DFT results

We ran TM on V5RuFe4 (space group P4/mmm) and found that its net magnetic moment μ is 0.37 Bohr magnetons per atom.

We ran PBEsol+U on U2SiGeO8 (space group I-4, #82) and found that its net magnetic moment μ is 0.33 Bohr magnetons per atom.

When UBiTe (space group P4/nmm, #129) is calculated with LDA, the net magnetic moment μ is 0.86 Bohr magnetons per atom. When it is measured, the saturation moment per atom is 0.7333 μB (single crystal, along c, 2 K, VSM magnetisation against field).

We ran WC on the (100) surface plane of LuFe4Ge2 (space group P4_2/mnm, #136) (10.5 Å thick) and found that its net magnetic moment μ is 0.70 Bohr magnetons per atom.

When the (10-10) surface plane of InNiF6 (space group R-3, #148) (5.8 Å thick) is calculated with r2SCAN, the net magnetic moment μ is 0.25 Bohr magnetons per atom.

When the (010) surface plane of YbFeGe (space group C2/m, #12) (4.1 Å thick) is calculated with PBEsol, the net magnetic moment μ is 0.59 Bohr magnetons per atom.

When CoAl (space group P3m1) is calculated with PBEsol, the net magnetic moment μ is 0.48 Bohr magnetons per atom.

We ran HSEsol on the (100) surface of NaCoF3 (space group Pnma) (5.6 Å film) (remark: not the ground state) and found that its net magnetic moment μ is 0.60 Bohr magnetons per atom.

When the (010) surface plane of MgMnZn6 (space group Amm2, #38) (8.3 Å thick) is calculated with HSE06, the net magnetic moment μ is 0.49 Bohr magnetons per atom.

We ran r2SCAN on the (010) surface plane of GdO2 (space group C2/m, #12) (7.8 Å thick) and found that its net magnetic moment μ is 2.33 Bohr magnetons per atom.

We ran r2SCAN on Tl2CrFI3 (space group Immm, #71) and found that its net magnetic moment μ is 0.57 Bohr magnetons per atom.

We ran r2SCAN on ErPt (space group Pnma, #62) and found that its net magnetic moment μ is 1.46 Bohr magnetons per atom.

When the (110) surface plane of PtNi4 (space group I4/m, #87) (8.0 Å thick) is calculated with rMS-RPBEl, the net magnetic moment μ is 0.71 Bohr magnetons per atom.

When Rb2ReI6 (space group Fm-3m, #225) is calculated with PBEsol (remark: not the ground state), the net magnetic moment μ is 0.33 Bohr magnetons per atom.

When the (010) surface plane of WCoPt (space group Imm2, #44) (9.2 Å thick) is calculated with LDA, the net magnetic moment μ is 0.19 Bohr magnetons per atom.

We ran HISS on Sn2NiF6 (space group P-3) and found that its net magnetic moment μ is 0.22 Bohr magnetons per atom.

When the (101) surface plane of ordered CoIn0.2Al0.8 (space group P4/mmm, #123) (11.1 Å thick) is calculated with optPBE-vdW, the net magnetic moment μ is 0.21 Bohr magnetons per atom.

We ran HSE06 on Li2ReBr6 (space group P-31m) (remark: not the ground state) and found that its net magnetic moment μ is 0.33 Bohr magnetons per atom.

We ran PBEsol on a (10-10) film of VAl5 (about 13 Å thick ({11-20} on the underlying hexagonal axes), with Ga for the outermost Al) and found that its net magnetic moment μ is 0.14 Bohr magnetons per atom.

We ran LDA on BaSr2IrO6 (space group C2/m, #12) and found that its net magnetic moment μ is 0.20 Bohr magnetons per atom.

We ran PBEsol on Co7Ga3 (space group C2/m, #12) and found that its net magnetic moment μ is 0.75 Bohr magnetons per atom.

We ran OFR2 on TaRu2Fe (space group Fm-3m, #225) and found that its net magnetic moment μ is 1.16 Bohr magnetons per atom.

We ran HSEsol on the (110) surface of TaCo8 (space group I4/mmm) (10.6 Å film) and found that its net magnetic moment μ is 1.46 Bohr magnetons per atom.

When the (100) surface of YCoSb2 (space group P4/nmm) (8.5 Å film) is calculated with r2SCAN, the net magnetic moment μ is 0.28 Bohr magnetons per atom.

We ran r2SCAN+rVV10 on the (10-10) surface of FeCo3Pd2 (space group P-3m1) (6.8 Å film) and found that its net magnetic moment μ is 1.55 Bohr magnetons per atom.

We ran LDA on Co6BSnPb (space group F-43m, #216) and found that its net magnetic moment μ is 0.34 Bohr magnetons per atom.

We ran r2SCAN on the (100) surface plane of GdCuO3 (space group Pnma, #62) (9.4 Å thick) and found that its net magnetic moment μ is 1.40 Bohr magnetons per atom.

We ran LDA on a (001) film of NiAu (about 14 Å thick) and found that its net magnetic moment μ is 0.23 Bohr magnetons per atom.

We ran HSE06 on the (11-20) surface plane of NiAgF2 (space group R-3m, #166) (4.4 Å thick) and found that its net magnetic moment μ is 0.44 Bohr magnetons per atom.

We ran r2SCAN on Ti3VFe4 (space group P4/mmm, #123) (remark: doubtful) and found that its net magnetic moment μ is 0.11 Bohr magnetons per atom.

We ran WC on the (110) surface plane of MnRhTe (space group F-43m, #216) (10.7 Å thick) and found that its net magnetic moment μ is 1.34 Bohr magnetons per atom.

We ran r2SCAN on clinopyroxene CaFeGe2O6 and found that its net magnetic moment μ is 0.40 Bohr magnetons per atom.